{"compound": "AlInSc₃N₅", "space_group": "I4mm", "method": "GGA-PBEsol", "lattice constant a [Å]": 3.145, "lattice constant c [Å]": 22.21}
{"compound": "MoYSe₃", "space_group": "P3m1", "system": "atomically thin sheet, 2-layer", "method": "DFT-LDA", "net magnetic moment [μB per atom]": 0.07}
{"compound": "GaInNAs(11-20) surface", "space_group": "R3m", "system": "film thickness 3.7 Å", "method": "PET-MAD-S 1.6 (machine-learned potential)", "surface energy [J/m²]": 0.00}
{"compound": "AlNi₂As", "space_group": "Pmc2₁", "method": "MACE-MPA-0 (machine-learned potential)", "shear modulus (Hill average) [GPa]": 44.36, "Young's modulus (Hill average) [GPa]": 118.4}
{"compound": "TaHfTe₄", "space_group": "P2/m", "system": "atomically thin sheet, 2-layer", "method": "PBE+D3(BJ)", "cleavage energy [J/m²]": 0.62}
{"compound": "TiSnS2Se2", "system": "sheet", "method": "GGA-PBEsol", "work function [eV]": 5.94}
{"compound": "HfOS", "space_group": "P213", "system": "neutral O vacancy, 24-atom cell", "method": "HSE06@PBE", "theoretical gap between filled and empty levels [eV]": 1.873}
{"compound": "NbAl₃ (niobium trialuminide)", "system": "(100) slab, thickness t ≈ 8 Å", "method": "GGA-PBEsol", "work function [eV]": 4.40}
{"compound": "TaZr₃Hf₂N₆", "space_group": "P3m1", "method": "r²SCAN", "lattice constant a [Å]": 3.126, "lattice constant c [Å]": 16.45}
{"compound": "GaBP₂", "space_group": "Pmc2₁", "method": "GGA-PBEsol", "lattice constant a [Å]": 3.453, "lattice constant b [Å]": 6.156, "lattice constant c [Å]": 5.798, "density [g/cm³]": 3.839, "mean distance to the nearest neighbour [Å]": 2.070, "mean distance from B to its 4 nearest neighbours [Å]": 2.014}
{"compound": "Nb₂C (niobium subcarbide)", "space_group": "P-3m1", "system": "(10-10) surface plane, film thickness 5.4 Å", "method": "GGA-PBEsol", "remark": "doubtful: it includes the strain energy of another functional's geometry", "surface energy [J/m²]": 3.33}
{"compound": "CdTl₂GeTe₄(100) surface", "space_group": "I-42m", "system": "film thickness 4.2 Å", "method": "GGA-PBEsol", "surface energy [J/m²]": 0.25}
{"compound": "Mn₅CaS₆(100) surface", "space_group": "C2/m", "system": "film thickness 5.5 Å", "method": "GGA-PBE", "remark": "not the ground state", "surface energy [J/m²]": 0.68}
{"compound": "ZrO₂ (zirconium dioxide)", "space_group": "Pca2₁", "system": "Oᵢ⁰ center, 24-atom simulation cell, Zr-rich chemical potentials", "method": "TPSS", "remark": "doubtful: it includes the strain energy of another functional's geometry", "formation energy [eV]": 6.96}
{"compound": "β-gallium(III) oxide(100) surface", "space_group": "C2/m", "system": "film thickness 6.1 Å", "method": "PBE0@PBE", "theoretical band gap [eV]": 4.46, "observed": "bulk Ga2O3 (β, C2/m): optical gap 4.7 eV (single crystal, (100) face, UV transmission)"}
{"compound": "α-germanium monoselenide", "system": "atomically thin sheet, 3-layer", "method": "HSE06@PBE", "theoretical smallest direct gap [eV]": 1.529, "observed": "GeSe (Pnma): smallest direct gap 1.52 eV (nanostructure, 4 layers, diffuse reflectance)"}